Calculated properties

## monoclinic NiCu (100) [C2/m, monoclinic], 8.1 Å film
PET-OMat-S (machine-learned potential) results
surface energy: 1.8 J/m²

## NaCl-type SrTe (110), 7.0 Å film
HSE06@PBE results
calculated band gap: 1.7 eV
experiment: bulk SrTe (Fm-3m): smallest direct gap 3.6 eV (optical spectroscopy)

## LiMnAs [P4/nmm], (100) surface, 9.6 Å film
DFT-LDA results
remark: not the ground state
density of states within about 0.2 eV of the Fermi level: 0.594 states/eV per atom
spin polarisation near the Fermi level: -28.90 %
largest spin moment on one atom: 2.753 μB

## monoclinic MoReS4 [Cm, monoclinic]
PBE+D3(BJ) results
lattice constant a: 12.15 Å
lattice constant b: 3.119 Å
lattice constant c: 5.462 Å
density: 6.661 g/cm³
mean distance to the nearest neighbour: 2.386 Å
β of the conventional cell: 98.74 °

## YMn6Sn6 [P6/mmm]
revPBE results
magnetic moment: 1.0 μB per atom

## monoclinic Pb3Se2Te [C2/m, monoclinic], As_Se defect (site 2 of 2), 8.33% As
DFT (PBE) results
calculated gap between filled and empty levels: 0.000 eV
calculated widest gap near the Fermi level: 0.282 eV

## Mg3TeSe2 [Cmc21]
DFT (PBEsol) results
mean distance from Se to its 4 nearest neighbours: 2.576 Å

## tetragonal BaO2 [I4/mmm, tetragonal], F_O defect, 25% F
HSE06 hybrid DFT results
calculated gap between filled and empty levels: 2.469 eV
net spin moment of the cell: 1 μB
largest spin moment on one atom: 0.714 μB

## orthorhombic Zr3WRu2Si3 (010) [Amm2, orthorhombic], 11.9 Å film
DFT (PBE) results
work function: 3.9 eV

## monoclinic ZrVSe2Te2 [Pm, monoclinic]
PBE+D3(BJ) results
lattice constant a: 6.249 Å
lattice constant b: 3.631 Å
lattice constant c: 6.296 Å
density: 6.455 g/cm³
mean distance to the nearest neighbour: 2.619 Å
β of the conventional cell: 90.25 °

## triclinic Li2CuW2O8 [P-1, triclinic]
DFT (PBE) results
lattice constant a: 5.092 Å
lattice constant b: 5.475 Å
lattice constant c: 5.972 Å
experiment: a = 4.962, b = 5.492, c = 5.884 Å (powder XRD, on the paper's own axes)

## PtSTe, free-standing 2D crystal
HSE06@PBE results
remark: doubtful
electron affinity: 5.2 eV

## cubic Ni2Si (110) [Fm-3m, cubic], 13.2 Å film
DFT (PBE) results
mean distance to the nearest neighbour: 2.281 Å
distance between the film's outermost nuclei: 11.37 Å
shortest distance between two atoms: 2.254 Å

## monoclinic NbS2Br2 [C2/m, monoclinic]
rev-vdW-DF2 results
remark: doubtful: it includes the strain energy of another functional's geometry
formation energy: -1.1 eV per atom

## trigonal CoCu [P-3m1, trigonal]
MACE-MPA-0 (machine-learned potential) results
lowest optical phonon at the zone centre (negative if imaginary): 83.68 cm⁻¹

## trigonal In2NP (11-20) [P3m1, trigonal], 3.8 Å film
DFT (PBEsol) results
mean distance to the nearest neighbour: 2.155 Å
distance between the film's outermost nuclei: 3.015 Å
shortest distance between two atoms: 2.048 Å